Calculated properties

* CsCl-type rubidium iodide(1 1 0) surface, 9.2 Å thick: PBE+D4 computed energy band gap 3.1 eV [experiment: bulk RbI (Fm-3m): band gap = 6.2 eV (at an uncertain temperature)]
* delta-GaSe in P63mc, sheet, 1 layer: r2SCAN+D3(BJ) computed energy band gap 2.6 eV [experiment: GaSe (P63mc): band gap = 3.5 eV (film, 1 layer, 77 K, scanning tunnelling spectroscopy)]